Computed values

CHGNet 0.3.0 (machine-learned potential) predicts that IrWO5 (Amm2) (remark: without LO-TO splitting) has a highest Γ-point phonon frequency of 826 cm⁻¹.
LDA gives CuLi2Sn (Fm-3m) (remark: without LO-TO splitting) a highest Γ-point phonon frequency of 401 cm⁻¹.
SevenNet-0 (machine-learned potential) gives alpha-strontium disilicide (ε_biax = +1.5% in the (001) plane) (remark: without LO-TO splitting) a highest Γ-point phonon frequency of 327 cm⁻¹.
SevenNet-0 (machine-learned potential) predicts that Sn2SrCaTi4O12 (I4/mmm) (remark: without LO-TO splitting) has a highest Γ-point phonon frequency of 768 cm⁻¹.
r2SCAN predicts that epsilon-iron monosilicide (P213) (remark: without LO-TO splitting) has a highest Γ-point phonon frequency of 489 cm⁻¹. Measurements on FeSi (P213) find a highest zone-centre phonon of 436 cm⁻¹ (cubic B20, Raman scattering).
MACE-MPA-0 (machine-learned potential) predicts that Pb3S2Se (P-3m1) (remark: without LO-TO splitting) has a highest Γ-point phonon frequency of 253 cm⁻¹.
MACE-MPA-0 (machine-learned potential) predicts that Ba3HfSn2O9 (P4/mmm) (remark: without LO-TO splitting) has a highest Γ-point phonon frequency of 667 cm⁻¹.
GFN1-xTB (tight binding) predicts that AlB3N4 (Imm2) (at p = 3 GPa) (remark: without LO-TO splitting) has a highest Γ-point phonon frequency of 1465 cm⁻¹.
PW91 gives bismuth antimonide (R3m) (uniaxially strained by +4.5% along [0001]) (remark: without LO-TO splitting) a highest Γ-point phonon frequency of 131 cm⁻¹.
SevenNet-l3i5 (machine-learned potential) predicts that In3Li5O4 (P2) (remark: without LO-TO splitting) has a highest Γ-point phonon frequency of 749 cm⁻¹.
LDA gives GaAlBi2 (P-4m2) (-2% uniaxial strain along [001]) (remark: without LO-TO splitting) a highest Γ-point phonon frequency of 306 cm⁻¹.
Stillinger-Weber (force field) gives an atomically thin sheet of WSeTe (strained +1.2% along both in-plane axes) (remark: without LO-TO splitting) a highest Γ-point phonon frequency of 343 cm⁻¹.
PBEsol gives ScIn2N3 (P3m1) (remark: without LO-TO splitting) a highest Γ-point phonon frequency of 615 cm⁻¹.
PET-MAD-S 1.6 (machine-learned potential) predicts that B2 PdZn (remark: without LO-TO splitting) has a highest Γ-point phonon frequency of 190 cm⁻¹.
optB88-vdW gives PtNiAl2 (P4/mmm) (+2.25% [010]/[001] shear strain) (remark: without LO-TO splitting) a highest Γ-point phonon frequency of 371 cm⁻¹.
PET-OMAD-S (machine-learned potential) predicts that Y3Sc4N7 (Cm) (remark: without LO-TO splitting) has a highest Γ-point phonon frequency of 634 cm⁻¹.